DFT results

Q: What does PBE give for LaPO4 [P21/c]?
A: The K0 is 102 GPa.
In the lab, it shows a bulk modulus of 125 GPa (single crystal, high-pressure single-crystal X-ray diffraction).

Task: estimate the vdW-DF3-opt2 result for CaZn2 [Imma, no. 74].
Answer: K0 48 GPa